Computed values

| Formula | Space group | System | Functional | Remark | Cell volume per atom [Å³ per atom] | observed |
|---|---|---|---|---|---|---|
| monoclinic AuBiP2O7 | C2, no. 5 | - | MACE-MPA-0 (machine-learned potential) | - | 15 | - |
| monoclinic ordered Zr0.5Ti0.5O2 | P21, no. 4 | - | SevenNet-0 (machine-learned potential) | - | 11 | - |
| rhombohedral TiSi3O8 | R-3m, no. 166 | ordered R3m structure with 12% unlike-atom pairs | GGA-PBE | - | 19 | - |
| orthorhombic ordered Sn0.5Si0.5O2 | Cmmm, no. 65 | ε_biax = +0.8% in the (001) plane | GGA-PBEsol | - | 10 | - |
| monoclinic Ca2VTeO6 | C2/m, no. 12 | - | SevenNet-l3i5 (machine-learned potential) | - | 13 | - |
| trigonal Pb5C3Ge2 | P3m1, no. 156 | - | DFT-LDA | - | 21 | - |
| L11 PtCu | R-3m, no. 166 | under uniaxial strain of +2% in the [0001] direction | MEAM (force field) | - | 14 | - |
| schafarzikite-type NiSb2O4 | - | - | GGA-PBE | not the ground state | 15 | volume 14.79 Å³/atom (diffraction) |
| wurtzite GaN | P63mc | at 10 GPa | GGA-PBE | - | 11 | GaN (P63mc) at ambient pressure: volume 11.52 Å³/atom (diffraction) |
| monoclinic SnPbSeTe | P21/m, no. 11 | ε_biax = +1.2% in the (100) plane | PET-OMAD-S (machine-learned potential) | - | 30 | - |
| orthorhombic Ge2N2O | Imm2, no. 44 | - | r²SCAN | - | 14 | Ge2N2O (Cmc21): volume 13.68 Å³/atom (diffraction) |
| orthorhombic ordered Cd0.75Zn0.25Se | Pmc21, no. 26 | - | Stillinger-Weber (force field) | - | 26 | - |
| monoclinic ordered WVSe0.5Te3.5 | Pm, no. 6 | - | rev-vdW-DF2 | - | 24 | - |
| trigonal InGa2P2As | P3m1, no. 156 | - | MACE-MPA-0 (machine-learned potential) | - | 24 | - |
| TiO2-II | Pbcn | -1% uniaxial strain along [010] | GGA-PBE | - | 10 | unstrained TiO2 (P42/mnm): volume 10.41 Å³/atom (diffraction) |
| Zr2CN | R-3m | - | vdW-DF2 | - | 13 | - |